Calculated properties

HISS run on GaAlAsSb (Pmm2), (100) slab, d_slab = 18.8 Å finished: electron affinity (EA) = 3.95 eV
WC run on Mg₃HgSe₄ (P4̄3m) finished: ΔE_f = -1.01 eV per atom
TM run on Ga₃Al₂As₅ (I4̄m2), (100) slab, d_slab = 6.0 Å finished: ionisation energy = 5.21 eV
r2SCAN run on Ta₃Nb₅N₁₂ (Pm) finished: ΔE_f = -1.18 eV per atom
r2SCAN run on TiAl6 (C2/m), (100) surface, 4.7 Å film finished: mean nearest-neighbor separation = 2.719 Å, distance between the top and bottom atomic planes of the slab = 3.543 Å, shortest interatomic distance = 2.703 Å
SG4 run on AgCuNiSn (Ama2) finished: electronic density of states near the Fermi level (within about 0.2 eV) = 0.404 states/eV per atom
PBEsol run on W2Ru5Co (Amm2), Zr substituting for W (site 1 of 2), 1 in 8 finished: electronic density of states near the Fermi level (within about 0.4 eV) = 1.016 states/eV per atom
MACE-MPA-0 (machine-learned potential) run on Ir2RhGa6 (P-3m1), neutral Ga-on-Rh antisite, 36-atom cell, from the pure elements finished: E_form = 0.85 eV
PBEsol run on Mg2Zn3S4Se (Cm), (010) surface, 7.8 Å film finished: surface energy = 0.53 J/m²
HSE06 run on Ti₈C₅ (R3̄m) finished: electronic density of states near the Fermi level (within about 0.4 eV) = 0.335 states/eV per atom
rev-vdW-DF2 run on hcp Al, (101̄1) slab, d_slab = 6.5 Å (remark: doubtful: it includes the strain energy of another functional's geometry) finished: surface energy = 0.95 J/m² [expt.: Al (Fm-3m): mean surface energy 0.98 J/m² (solid-vapor surface)]
r2SCAN run on Co2PtNi3Al6, (100) film, about 12 Å thick ({102} on the underlying tetragonal axes), with Ir for the outermost Co finished: electronic density of states near the Fermi level (within about 0.2 eV) = 0.350 states/eV per atom, spin polarization around the Fermi energy = 4.39 %, largest atomic spin magnetic moment = 1.015 μ_B
r2SCAN run on Al₂Te₃ (I4₁md), Si atom occupying an Al lattice site, 1 out of 12 finished: cell length a = 7.777 Å, c lattice constant = 11.83 Å, doped-site bond distance d_avg, averaged over the 4 nearest neighbours = 2.664 Å, relative change in mean atomic volume = -0.429 %
PBEsol+DMFT run on Pd₈Al₁₅Co (F4̄3m) finished: largest local d moment surviving at long times in the paramagnet = 1.186 μ_B, maximum equal-time d-shell moment = 1.750 μ_B
PBEsol run on HfPtAl (P6̄2c), neutral Al-site vacancy, 36-atom supercell, elemental reference states finished: E_form = 2.81 eV
PBEsol run on BaWO₄ (C2/c) finished: computed width of the largest electronic gap close to E_F = 4.701 eV, computed E_gap (HOMO-LUMO) = 4.701 eV
HSE06 run on wurtzite LiBr finished: computed energy band gap = 6.04 eV [expt.: LiBr (Fm-3m): optical gap 7.2 eV (lowest absorption peak)]
r2SCAN run on Y₄CuIn (P2₁/m), (100) slab, d_slab = 10.4 Å finished: surface energy = 1.07 J/m²
PET-MAD-S 1.6 (machine-learned potential) run on CaPtSiGe2 (I4mm) finished: V/N = 19.0 Å3/atom
MACE-MPA-0+D3(BJ) (machine-learned potential) run on YAgSe₂ (P3̄m1) (remark: without LO-TO splitting) finished: maximum zone-center phonon frequency (no LO-TO splitting) = 195 cm-1
optB88-vdW run on TaNb₂As (I4̄), (110) slab, d_slab = 14.5 Å finished: vacuum work function = 4.05 eV
r2SCAN run on ScFeC2 (P4/nmm), (100) surface, 6.6 Å film finished: vacuum work function = 3.64 eV
GFN1-xTB (tight binding) run on Ge₆Si₃C (Cm) finished: electronic density of states near the Fermi level (within about 0.4 eV) = 0.114 states/eV per atom
r2SCAN run on In₂Ga₄As₃Sb₃ (P31m), (101̄0) slab, d_slab = 19.1 Å finished: ionisation energy = 4.72 eV
PET-MAD-S 1.6 (machine-learned potential) run on LaPdZn (Pnma) finished: ΔE_f = -0.73 eV per atom
HSE06 run on Ca5Sn2Sb (I4/mcm), neutral Sn-on-Ca antisite (9-fold site), 32-atom cell, from the pure elements (remark: doubtful: it includes the strain energy of another functional's geometry) finished: E_form = 1.24 eV
r2SCAN run on WRu₅Al₄ (P4/mmm), neutral Ru-on-Al antisite (next to 5 Al, 8 Ru and 1 W), 40-atom supercell finished: electronic density of states near the Fermi level (within about 0.4 eV) = 0.642 states/eV per atom
PBEsol run on Y₂ScAlN₄ (I4̄) finished: total (electronic + ionic) dielectric constant = 12.3
r2SCAN run on Fe₅Pd (P2/m) finished: cell length a = 4.174 Å, length of lattice vector b = 2.926 Å, c lattice constant = 6.496 Å, density ρ = 8.528 g/cc, mean nearest-neighbor separation = 2.473 Å, mean bond length at the Pd site for 8-fold coordination = 2.574 Å
PBEsol run on V₈W₅ (R3̄m) finished: electronic density of states near the Fermi level (within about 0.4 eV) = 0.909 states/eV per atom
HSE06 run on orthorhombic LaTaO₄, Br atom occupying an O lattice site (site 3 of 4), 1 out of 16 finished: computed width of the largest electronic gap close to E_F = 4.190 eV, computed E_gap (HOMO-LUMO) = 0.000 eV
r²SCAN+SOC run on Y₃PtPd₂In₃ (P6̄2m), (101̄0) slab, d_slab = 6.6 Å (remark: doubtful: it includes the strain energy of another functional's geometry) finished: surface energy = 1.36 J/m²